Calculated properties

With PBE+D3(BJ), we obtain for hexagonal ReMoS₂Se₂ (P6̄m2, no. 187) (+2.4% (0001) biaxial strain) a lattice constant a of 3.226 Å, a lattice constant c of 12.27 Å, a density of 7.573 g/cm³, a mean distance to the nearest neighbour of 2.474 Å, a shortest distance from Se to its first shell of neighbours of 2.528 Å and a longest distance from Se to its first shell of neighbours of 2.528 Å.
In the lab, KAsO2 (Pbcm) shows a = 7.151, b = 7.48, c = 5.392 Å (crystal structure determination, on the paper's own axes). Calculations on orthorhombic KAsO₂ (Pbcm, no. 57) (-1% (100) biaxial strain) with GGA-PBEsol yield a lattice constant a of 7.192 Å, a lattice constant b of 7.314 Å, a lattice constant c of 5.363 Å, a density of 3.438 g/cm³, a mean distance to the nearest neighbour of 1.971 Å and a shortest distance from As to its first shell of neighbours of 1.711 Å.
When unstrained MgGeO3 (ilmenite, R-3) is measured, the density is 4.97 g/cm³. Calculations on MgGeO3 (C2/m) (+3% biaxial strain in the (001) plane) with GGA-PBEsol yield a lattice constant a of 11.38 Å, a lattice constant b of 3.037 Å, a lattice constant c of 6.307 Å, a density of 4.600 g/cm³, a mean distance to the nearest neighbour of 1.865 Å and a shortest distance from Ge to its first shell of neighbours of 1.749 Å.
With r2SCAN meta-GGA, we obtain for monoclinic SnHfGe₄Si₂O₁₆ (Cm, no. 8) (-1% (100) biaxial strain) a lattice constant a of 8.974 Å, a lattice constant b of 5.761 Å, a lattice constant c of 9.863 Å, a density of 6.532 g/cm³, a mean distance to the nearest neighbour of 1.851 Å and a shortest distance from Ge to its first shell of neighbours of 1.872 Å.
Calculations on monoclinic CdZnO₂ (Cm, no. 8) (-1% (010) biaxial strain) with GGA-PBE yield a lattice constant a of 12.42 Å, a lattice constant b of 3.481 Å, a lattice constant c of 5.983 Å, a density of 6.092 g/cm³, a mean distance to the nearest neighbour of 2.046 Å and a shortest distance from Zn to its first shell of neighbours of 1.969 Å.
With PBE+D3(BJ), we obtain for trigonal Sn₂SSe₃ (P3m1, no. 156) (-1% (0001) biaxial strain) a lattice constant a of 3.759 Å, a lattice constant c of 12.03 Å, a density of 5.710 g/cm³, a mean distance to the nearest neighbour of 2.676 Å, a shortest distance from Sn to its first shell of neighbours of 2.615 Å and a longest distance from Sn to its first shell of neighbours of 2.710 Å.
With GGA-PBE, we obtain for Nd3Mn9Si2Sb3 (P-62m) a lattice constant a of 9.550 Å and a lattice constant c of 3.788 Å.
Calculations on monoclinic MoVTaSi₆ (P2, no. 3) with GGA-PBE yield a lattice constant a of 4.672 Å, a lattice constant b of 6.487 Å, a lattice constant c of 4.681 Å, a density of 6.674 g/cm³, a mean distance to the nearest neighbour of 2.519 Å and a β of the conventional cell of 119.5 °.